First-principles data

- C₂₈H₂₀N₂O₄ in C2/c, pressure: 3 GPa: r²SCAN+D3(BJ) change in volume -11.79 %
- C₆F₄I₂ in P2₁/c: HSE06+D3 volume 19 Å³/atom; vs measured: volume 17.39 Å³/atom (180 K, diffraction)
- Ag₇Ga in Fmmm: HSE06 density of states within about 0.2 eV of the Fermi level 0.215 states/eV per atom
- W₃S₂Se₂Te₂ in P3m1: CAM-B3LYP calculated band gap 3.5 eV
- PdAuBi2 in P-3m1, at 2 GPa: SevenNet-l3i5 (machine-learned potential) bulk modulus 82 GPa
- Ni₂CuAl₃ in P3m1: PBEsol bulk modulus 134 GPa
- K₂Au₂TiSe₄ in C222: rSCAN volume 27 Å³/atom
- BaCaTi₂O₆ in Pmm2, ε_biax = +1.2% in the (100) plane: HSE06 volume 12 Å³/atom
- BiIn2YTe6 in Cm: r²SCAN+D3(BJ) volume 34 Å³/atom
- α-GeSe, +1.5% [010] uniaxial strain: QSGW calculated band gap 1.5 eV; vs measured: unstrained GeSe (orthorhombic, Pnma): band gap 1.16 eV
- Lu in P6₃/mmc, -1.5% [112̄0] uniaxial strain: vdW-DF2 lowest optical phonon at the zone centre (negative if imaginary) 65.34 cm⁻¹
- Pt₂Cu₄Al in C2/m: PBEsol density 12.33 g/cm³, mean distance to the nearest neighbour 2.503 Å, lattice constant a 10.89 Å, lattice constant b 2.754 Å, lattice constant c 6.463 Å, β of the conventional cell 111.0 °
- Zn3Sb2 in C2/m, +2.4% biaxial strain in the (010) plane: LDA volume 24 Å³/atom
- Ag₂CdSnSTe₃ in Cc: MS-B86bl (remark: doubtful: it includes the strain energy of another functional's geometry) energy of formation -0.2 eV/atom
- Zn₂Al₂N₂SO in Pm: r²SCAN calculated band gap 1.4 eV
- Ti₂MoCu in Fm3̄m: r²SCAN calculated band gap 0.0 eV
- Cu₆In₂BiSb in P6̄m2: MACE-MPA-0 (machine-learned potential) (remark: without LO-TO splitting) top optical phonon 192 cm-1
- Ni₈CuAu₃ in P6̄m2, pressure: 3 GPa: GAM density of states within about 0.4 eV of the Fermi level 1.494 states/eV per atom, spin polarisation near the Fermi level -71.75 %, largest spin moment on one atom 0.612 μB
- YV₂Ru₃ in P4/mmm, pressure: 6 GPa: r²SCAN volume 15 Å³/atom
- Pt₄Ni₃PdAu₄Al₄ in I4mm, same cell size and shape as Pt₄Ni₃PdAu₄Ga₄: LDA density of states within about 0.4 eV of the Fermi level 0.368 states/eV per atom
- BaTi2O5 in Pnma, +1.6% uniaxial strain along [010], other dimensions held: HSE06 calculated band gap 4.4 eV; vs measured: unstrained BaTi2O5 (C2): band gap 3.4 eV (single crystal, optical absorption edge)
- Fe₃B in I4̄2m, ε_biax = -3% in the (001) plane: HSE06 net moment 1.9 μB/atom
- VPt₃Zn₂ in P4/mmm: PBEsol energy of formation -0.6 eV/atom
- TaW₂ReS₈ in Cm, ε = +2% along [001], all other strain components zero: r²SCAN+D3(BJ) density of states within about 0.4 eV of the Fermi level 0.326 states/eV per atom, energy relative to the unstrained cell 4.868 meV/atom, uniaxial stress, positive in tension 4.255 GPa
- C₃H₉IPb in P2₁/m: rVV10 calculated smallest direct gap 2.790 eV
- C₁₀H₈BI₂N₂ in P1̄: BEEF-vdW lowest optical phonon at the zone centre (negative if imaginary) 22.94 cm⁻¹
- rhombohedral CdSnO₃: PET-MAD-S 1.6 (machine-learned potential) volume 13 Å³/atom
- TiMo₂Co in Imm2, AFM ↑↓↑↓: r²SCAN density of states within about 0.4 eV of the Fermi level 0.741 states/eV per atom, largest spin moment on one atom 1.544 μB
- Pd9AuSn2 in P-3m1: r²SCAN density of states within about 0.4 eV of the Fermi level 0.461 states/eV per atom
- WMo₃S₄Se₂Te₂ in P3m1, P3m1 ordering, 8% unlike pairs: PET-OMat-S+D3(BJ) (machine-learned potential) volume 20 Å³/atom
- Cu₂SO₃ in P2₁/c: r²SCAN calculated band gap 2.0 eV
- ZnSc₂O in R3̄m: PBEsol elastic Debye temperature 485.0 K